DFT results

Crystal & Space group & System & Theory & Remark & Result & observed \\
\hline
CsAlTe2 & C2/c & (100) surface, 11.1 Å film & LDA & - & calculated smallest valence-to-conduction band gap at the same k-point 1.831 eV & - \\
Ag$_3$Al & C2/c, monoclinic & (001)-oriented surface, thickness t = 4.7 Å & r²SCAN+D3(BJ) & - & γ$_{surf}$ 1.18 J m-2 & - \\
NZnZr$_2$ & R-3m, rhombohedral & (11-20)-oriented surface, thickness t = 8.1 Å & r2SCAN & - & nearest-neighbor distance averaged over all atoms 2.335 Å; film thickness measured between the outermost atomic centers 6.448 Å; min. internuclear distance 2.089 Å & - \\
C$_3$N$_4$Zr$_7$ & C2/m, monoclinic & N$_\text{i}$ (q = 0), 42-atom supercell, referenced to the pure elements & r2SCAN & - & defect formation energy 2.38 eV & - \\
GeIn$_4$Pb$_3$Te$_4$ & Pm, monoclinic & - & PET-OMAD-S (machine-learned potential) & doubtful: it includes the strain energy of another functional's geometry & E$_f$ -0.08 eV atom⁻¹ & - \\
Ag$_5$In & P-62m, hexagonal & - & PBEsol & - & density of states N(E) averaged over approximately E$_F$ ± 0.4 eV 0.277 states/eV per atom & - \\
Cu$_3$HfTi & P4/nmm, tetragonal & - & optB88-vdW & - & density of states N(E) averaged over approximately E$_F$ ± 0.4 eV 0.514 states/eV per atom & - \\
Al$_2$Ni$_3$Zn & P4/mmm, tetragonal & - & r2SCAN & - & density of states N(E) averaged over approximately E$_F$ ± 0.4 eV 0.490 states/eV per atom & - \\
orthorhombic perovskite scandium aluminate & - & Ta$_\text{Al}$, substitution level 1/8 & HSE06 & - & a 5.263 Å; b 7.246 Å; lattice constant c 4.997 Å; average distance from the dopant site to its 6 nearest neighbors 2.057 Å; volume change per atom 3.016 % & - \\
ordered Si$_{0.5}$Ge$_{0.25}$Sn$_{0.25}$ & P-4m2, tetragonal & - & HSE06 & - & calculated largest eigenvalue gap in the neighborhood of the Fermi level 0.778 eV; calculated occupied-unoccupied gap 0.778 eV & - \\
O$_7$SrTi$_3$ & P2$_1$/m, monoclinic & - & r2SCAN & - & atomic volume 12.2 Å^3/atom & - \\
monoclinic wolframite scandium niobate & - & Ag$_\text{Sc}$, substitution level 1/4 & rSCAN & - & calculated largest eigenvalue gap in the neighborhood of the Fermi level 2.377 eV; calculated occupied-unoccupied gap 0.485 eV & ScNbO4 (P2/c): optical gap 4.8 eV (from a fit with excitons, not a Tauc plot, at room temperature, by diffuse reflectance, on a powder) \\
Ge$_3$Zr & Cmcm, orthorhombic & (001)-oriented surface, thickness t = 9.6 Å & HSE06 & - & calculated VBM–CBM gap 0.00 eV & - \\
CuAu-ordered copper indium sulfide & P-4m2, tetragonal & Ir$_\text{In}$, substitution level 1/8 & r2SCAN & - & substitution energy 2.80 eV & - \\
C$_4$CsKN$_4$Ni & C2/c, monoclinic & V$_\text{N}$ (q = 0) (site 1 of 2), 44-atom supercell, referenced to the pure elements & TM & doubtful: it includes the strain energy of another functional's geometry & defect formation energy 3.22 eV & - \\
Ba$_5$Cr$_5$O$_{14}$ & P-3m1, trigonal & Mo$_\text{Cr}$ (site 3 of 3), substitution level 1/5 & HSE12 & not the ground state; doubtful & maximum site-projected spin moment 2.871 Bohr magnetons & - \\
MgCd3Te4 & Amm2 & Bi substituting for Cd (site 1 of 2), 16.7% Bi & LDA & doubtful & net spin magnetic moment per cell 0.325 Bohr magnetons; maximum site-projected spin moment 0.088 Bohr magnetons & - \\
Ir$_6$MnTi$_5$ & P2/m, monoclinic & (001)-oriented surface, thickness t = 6.6 Å & r2SCAN & not the ground state & γ$_{surf}$ 2.16 J m-2 & - \\
Al$_6$Ir$_5$ & Immm, orthorhombic & (001)-oriented surface, thickness t = 12.7 Å & PBEsol & - & vacuum work function 4.82 eV & - \\
elpasolite CrF$_6$K$_2$Na & - & - & PBEsol+U & - & maximum site-projected spin moment 2.784 Bohr magnetons & - \\
GaHf$_2$N & P6$_3$/mmc, hexagonal & (10-10)-oriented surface, thickness t = 13.8 Å & HSE06 & - & density of states N(E) averaged over approximately E$_F$ ± 0.2 eV 0.380 states/eV per atom & - \\
CdAl2SnO6 & R3 & Tl substituting for Cd, 1 in 7 & LDA & doubtful: the moment doesn't fit the electron count, so bands are partly filled on this k-mesh & net spin magnetic moment per cell 0.749 Bohr magnetons; maximum site-projected spin moment 0.362 Bohr magnetons & - \\
Hf2Co3Si4 & P21/c & neutral Hf vacancy, 36-atom cell, from the pure elements & SevenNet-l3i5 (machine-learned potential) & - & defect formation energy 3.05 eV & - \\
wurtzite-stannite Cu$_2$MgSe$_4$Si & - & Cl$_\text{Se}$ (site 1 of 3), substitution level 1/16 & HSE06 & - & substitution energy 0.82 eV & - \\
CuGaY$_2$ & P4/mmm, tetragonal & (110)-oriented surface, thickness t = 9.7 Å & mBEEF & - & calculated VBM–CBM gap 0.00 eV & - \\
In2AlN3 & P3m1 & C substituting for N (site 2 of 6), 1 in 18 & r2SCAN & - & substitution energy 3.21 eV & - \\
Ga2SbS4 & I4/m & - & MACE-MPA-0 (machine-learned potential) & - & lowest q = 0 optical phonon frequency ν$_{opt}$ (minus sign if imaginary) -33.64 cm-1 & - \\
C$_3$Ta$_2$TiV & R3m, rhombohedral & Si$_\text{C}$ (next to 3 Ta and 3 V), substitution level 1/12 & optPBE-vdW & doubtful: the average over energy may be far from the value at the Fermi level itself, and can even change the other way & density of states N(E) averaged over approximately E$_F$ ± 0.4 eV 0.567 states/eV per atom & - \\
Ba3Zn2Ge2 & Immm & - & LDA & - & density of states N(E) averaged over approximately E$_F$ ± 0.4 eV 0.603 states/eV per atom & - \\
Co$_2$Ga$_4$Zr$_3$ & C2/m, monoclinic & (110)-oriented surface, thickness t = 14.9 Å & PBEsol & - & density of states N(E) averaged over approximately E$_F$ ± 0.2 eV 0.673 states/eV per atom & - \\
Co$_4$Mo$_3$NbSi$_4$ & Pm, monoclinic & - & PBEsol & - & E$_f$ -0.62 eV atom⁻¹ & - \\
Ir$_4$Mg$_3$Zr & P4/mmm, tetragonal & - & vdW-DF & - & density of states N(E) averaged over approximately E$_F$ ± 0.4 eV 0.395 states/eV per atom & - \\